First-principles data

Ge6O (P-31m) by PBEsol → average volume per atom 17.0 A^3/atom
Sn2Mo3Ge5 (I-4m2) by SCAN → average volume per atom 23.5 A^3/atom
Cd2SnZnO4 (Pmm2), -1.5% strain applied along the [001] axis by LDA → average volume per atom 14.9 A^3/atom
η2-AlCu, (001) biaxial strain, ε = +1% by EAM (force field) → average volume per atom 13.6 A^3/atom [lab value: unstrained AlCu (C2/m): volume = 14.03 Å³/atom (diffraction)]
Al3Ga3WO12 (R3) by PET-OMAD-S (machine-learned potential) → average volume per atom 9.5 A^3/atom
AgCuO (P4322) by PBEsol → average volume per atom 15.0 A^3/atom
BaPbCl6 (R-3m) by WC → average volume per atom 28.2 A^3/atom
LaPdCu4 (R3m), under 9 GPa by PET-OMat-S (machine-learned potential) → average volume per atom 15.1 A^3/atom
Pb4SeS3 (Pm-3m) by PBEsol → average volume per atom 26.5 A^3/atom
Sr4AuInN2 (Amm2) by PBEsol → average volume per atom 24.1 A^3/atom
Bi (Im-3m) by CHGNet 0.3.0 (machine-learned potential) → average volume per atom 32.3 A^3/atom [lab value: Bi (R-3m): volume = 35.38 Å³/atom (diffraction)]
AlN, (10-10) biaxial strain, ε = -0.8% by MEAM (force field) → average volume per atom 10.4 A^3/atom [lab value: unstrained AlN (P63mc): volume = 10.43 Å³/atom (diffraction)]
Ba3ZrSn2O9 (P4/mmm), at 4 GPa by rigid-ion Morse (force field) → average volume per atom 14.0 A^3/atom
LaNdH6 (R-3m), -3% uniaxial strain along [11-20] by PBE → average volume per atom 10.1 A^3/atom
HfTaNb2N4 (P2/m), under 5 GPa by PBEsol → average volume per atom 10.6 A^3/atom
NbTa5 (Cmmm) by LDA → average volume per atom 17.3 A^3/atom
CdHgSSe (R3m) by PBE → average volume per atom 28.3 A^3/atom
Pb3WO5BrCl (Cmcm) by r2SCAN → average volume per atom 19.1 A^3/atom
SnSi7C8 (Pm) by PET-OMAD-S (machine-learned potential) → average volume per atom 11.0 A^3/atom
PtFe (R-3m) by LDA → average volume per atom 13.2 A^3/atom [lab value: PtFe (P4/mmm): volume = 13.70 Å³/atom (diffraction)]
MnP-type NiSi (Pnma), at 20 GPa by PBEsol → average volume per atom 10.8 A^3/atom [lab value: NiSi (Pnma) at ambient pressure: volume = 12.10 Å³/atom (diffraction)]
wurtzite GaN (P63mc) by PBEsol → average volume per atom 11.4 A^3/atom [lab value: volume = 11.52 Å³/atom (diffraction)]
kesterite Cu2HgSnS4 by PET-OMat-S (machine-learned potential) → average volume per atom 21.9 A^3/atom
Fe3NiAs2 (Pmc21) by PBE → average volume per atom 12.6 A^3/atom